First-principles data

Calculations on hexagonal W3Co2Al3 in P-62m ((11-20) plane strained biaxially by -2.4%) with SOGGA yield a volume of 13.9 Å³ per atom.
Calculations on ε-cobalt monosilicide ((110) plane strained biaxially by -1.5%) with MACE-MPA-0 (machine-learned potential) yield a volume of 10.5 Å³ per atom.
With DFT (PBEsol), we obtain for Mg2Cd2ZnTe5 in R3m a volume of 25.8 Å³ per atom.
Calculations on hexagonal Mg4IrPtIn2 in P-6m2 with DFT (PBEsol) yield a volume of 19.2 Å³ per atom.
With r2SCAN meta-GGA, we obtain for orthorhombic CuSbS in Pmn2_1 a volume of 19.6 Å³ per atom.
When unstrained NaUO4 (R-3m) is measured, the volume is 13.28 Å³/atom (diffraction). Calculations on NaUO4 in R-3m (+3.6% biaxial strain in the (0001) plane) with OFR2 yield a volume of 13.6 Å³ per atom.
Calculations on cubic SrAg4Sn in F-43m with DFT (PBEsol) yield a volume of 20.7 Å³ per atom.
With MACE-MPA-0 (machine-learned potential), we obtain for monoclinic Ca2LaTaO6 in P2_1/c a volume of 14.3 Å³ per atom.
Calculations on rhombohedral PbNiC2O6 in R-3m (P = 7.5 GPa) with r2SCAN meta-GGA yield a volume of 10.7 Å³ per atom.
With HSE06 hybrid DFT, we obtain for MgCoSn in P4/nmm (remark: doubtful) a volume of 19.4 Å³ per atom.
In experiments on Se (R-3), the volume is 27.51 Å³/atom (diffraction). Calculations on rhombohedral Se in R-3 with r2SCAN+D3(BJ) yield a volume of 27.3 Å³ per atom.
With PET-OMAD-S (machine-learned potential), we obtain for tetragonal Y3ZrRh4 in P4/mmm ((001) plane strained biaxially by +2%) a volume of 19.1 Å³ per atom.
With r2SCAN meta-GGA, we obtain for rhombohedral CdFeC2O6 in R-3 (magnetic moments reversed on every other (0001) plane) a volume of 10.5 Å³ per atom.
Calculations on rhombohedral B7N5P2 in R3m ((11-20) plane strained biaxially by -1.5%) with r2SCAN meta-GGA yield a volume of 7.3 Å³ per atom.
With DFT (PBEsol), we obtain for monoclinic Zr4CoPdP2 in Pm a volume of 16.9 Å³ per atom.
Calculations on tetragonal Ni4GaSn2Sb in I4/mmm with r2SCAN+rVV10 yield a volume of 16.7 Å³ per atom.
Calculations on triclinic LuPd3Au in P1 with DFT (PBEsol) yield a volume of 16.6 Å³ per atom.
With r2SCAN-L, we obtain for cubic YRu in Pm-3m a volume of 19.7 Å³ per atom.
As measured, AgVO3 (C2/c) has a volume of 14.08 Å³/atom (diffraction). Calculations on rhombohedral silver metavanadate in R-3 with HSE06 hybrid DFT yield a volume of 12.1 Å³ per atom.
Calculations on tetragonal TaMoCo in I4mm with EAM (force field) (remark: doubtful: it relaxed to a cell whose proportions differ from the given one's by over 8%) yield a volume of 15.0 Å³ per atom.
With DFT (PBEsol), we obtain for hexagonal YZnPb in P6_3/mmc a volume of 23.3 Å³ per atom.
With r2SCAN meta-GGA, we obtain for rhombohedral ordered Mg0.6Hg0.2Zn0.2S in R3m a volume of 22.6 Å³ per atom.
With r2SCAN meta-GGA, we obtain for monoclinic ordered Cu2Zn0.5Hg0.5GeSSe3 in Cm ((001) plane strained biaxially by -1.5%) a volume of 21.3 Å³ per atom.
With r2SCAN+rVV10, we obtain for monoclinic GaNF in C2/m a volume of 18.4 Å³ per atom.